First-principles data

Y3Au5 in P-62m by DFT (LDA) (remark: doubtful: it includes the strain energy of another functional's geometry) -> formation energy per atom -0.88 eV per atom
NaBeSb in P63/mmc by DFT (PBEsol) -> atomic volume 22.7 Å³/atom; vs measured: volume = 23.10 Å³/atom (diffraction)
Ga2FeZr6 in P-62m, neutral Fe antisite on the Zr site (14-fold site), cell size N_atoms = 27 by DFT (r2SCAN) -> density of states within about 0.4 eV of the Fermi energy 0.947 states/eV per atom, spin polarization around the Fermi energy -1.54 %, net spin magnetization integrated over the cell 3.045 Bohr magnetons, largest on-site spin moment 2.938 Bohr magnetons
C54-titanium disilicide(1 1 0) slab, 4.1 Å thick film by hybrid DFT (HSE06) -> density of states within about 0.2 eV of the Fermi energy 0.174 states/eV per atom
TeSe2, Po-on-Te substitution in a sheet, 1 of 12 replaced by hybrid DFT (HSE06) (remark: doubtful: the cells may differ in a second way, such as a distortion that only some of them made, so their differences needn't come from the stated change) -> ionization potential 5.75 eV
Ca2Pt3AuGe4 in P-4m2, neutral Au interstitial, 30-atom cell, from the pure elements by PET-OMAD-S (machine-learned potential) -> defect formation enthalpy ΔH_f 1.59 eV
In2ScS4 in Imma, neutral Sc vacancy defect, 28-atom cell, chemical potentials of the pure elements by r2SCAN+SOC (remark: doubtful: it includes the strain energy of another functional's geometry) -> defect formation enthalpy ΔH_f 3.31 eV
CrCu2Se4 in P-42m by HSE12 -> theoretical minimum direct band gap 1.223 eV
VTi2Si6(0 0 1) slab in C222, 19.4 Å thick film by DFT (PBEsol) -> work function 3.73 eV
MgCd2SSe2 in Cmc21, (010) surface, 10.9 Å film by hybrid DFT (HSE06) -> specific surface energy 0.38 J/m2
GaNi3Ca2Si4 in C222, Ag-on-Ni substitution (4-fold site), 1 of 9 replaced by DFT (r2SCAN) -> lattice constant a 5.648 Å, unit-cell edge length b 5.654 Å, unit cell dimension c 9.920 Å, mean distance between the dopant and its 4 nearest neighbours 2.640 Å, relative change in volume per atom 2.123 %
RuRh4 in R-3m, (10-11) surface, 6.9 Å film by OFR2 (remark: doubtful: it includes the strain energy of another functional's geometry) -> specific surface energy 2.75 J/m2
AlFeRuMn in R3m, neutral Ru antisite on the Mn site, 32-atom cell, chemical potentials of the pure elements by DFT (PBEsol) -> defect formation enthalpy ΔH_f 1.24 eV
In2Zr8C3N3 in P-3m1, Pb-on-Zr substitution (next to 6 C), 1 of 24 replaced by hybrid DFT (HSE06) -> density of states within about 0.4 eV of the Fermi energy 0.240 states/eV per atom
Ag2RbCl3 in Immm by MACE-MPA-0+D3(BJ) (machine-learned potential) -> atomic volume 26.4 Å³/atom
La5Ca3Se8 in R-3m by DFT (PBEsol) -> density of states within about 0.4 eV of the Fermi energy 0.451 states/eV per atom
ordered Ir3Sn0.5Ge0.5 in I-42m by DFT (r2SCAN) -> atomic volume 15.0 Å³/atom
AlPd4Mg3 in I4/mmm, neutral Pd antisite on the Mg site (14-fold site), cell size N_atoms = 32 by DFT (r2SCAN) -> density of states within about 0.4 eV of the Fermi energy 0.359 states/eV per atom
2H-CuScO2 in P63/mmc, vanadium-on-Sc substitution, 1 of 8 replaced by hybrid DFT (HSE06) (remark: doubtful: it includes the strain energy of another functional's geometry) -> substitution energy 2.52 eV
IrLaCa2(1 0 0) slab in Pnma, 11.3 Å thick film by DFT (PBEsol) -> density of states within about 0.2 eV of the Fermi energy 1.052 states/eV per atom
MgY2 in Cmcm, (001) surface, 8.1 Å film by r2SCAN+D3(BJ)-ATM -> density of states within about 0.2 eV of the Fermi energy 1.486 states/eV per atom
AgCu7 in Cmmm, neutral Cu vacancy (site 3 of 3), 32-atom cell, Cu-rich by r2SCAN+SOC (remark: doubtful: it includes the strain energy of another functional's geometry) -> defect formation enthalpy ΔH_f 0.96 eV
RbCsBr2F2 in Cmcm by DFT (LDA) -> compression modulus 29 GPa
CoS26 in P1 by rVV10 -> largest on-site spin moment 0.935 Bohr magnetons